{"compound": "CoCu2Pt", "space_group": "Cmmm", "method": "DFT-r2SCAN", "net moment [μB/atom]": 0.55}
{"compound": "2H-gallium(III) arsenide", "system": "+1.5% (0001) biaxial strain", "method": "PBE+D3(BJ)", "volume [Å³/atom]": 23.7, "experiment": "unstrained GaAs (F-43m): volume 22.59 Å³/atom (diffraction)"}